Task: estimate the GGA-PBEsol result for orthorhombic Sn2SiGe3 (space group Imm2).
Answer: formation energy 0.07 eV per atom

As measured, Ge (Fd-3m) has a volume of 22.63 Å³/atom (298 K, diffraction).
Q: What does PET-OMat-S (machine-learned potential) give for orthorhombic Ge (space group Cmcm)?
A: The volume is 24.0 Å³ per atom.

Q: What does LDA give for the (100) surface of LaSbTe (space group P4/nmm) (8.7 Å film)?
A: The ionization potential is 4.55 eV.

Task: estimate the GGA-PBEsol result for monoclinic Fe3Ni2 (space group C2/m).
Answer: lattice constant a 11.49 Å, lattice constant b 3.972 Å, lattice constant c 2.421 Å, density 8.680 g/cm³, mean distance to the nearest neighbour 2.399 Å and β of the conventional cell 99.26 °

Experimentally, Ag (Fm-3m) has a mean surface energy of 1.14 J/m².
Q: What does GGA-PBEsol give for a face-centered cubic Ag(111) slab (thickness t = 12.0 Å) (remark: doubtful: it includes the strain energy of another functional's geometry)?
A: The surface energy is 1.04 J/m².

Q: What does optB88-vdW give for rhombohedral InSbTe3 (space group R3m) (remark: doubtful)?
A: The density of states within about 0.2 eV of the Fermi level is 0.170 states/eV per atom.

Q: What does HSE06@PBE give for a rhombohedral ordered In0.5Al0.5P0.5Sb0.5(11-20) slab (space group R3m) (thickness t = 6.5 Å)?
A: The computed smallest direct gap is 1.097 eV.

Task: estimate the GGA-PBE result for rhombohedral Mg7Ge7CN13 (space group R3).
Answer: largest spin moment on one atom 0.456 μB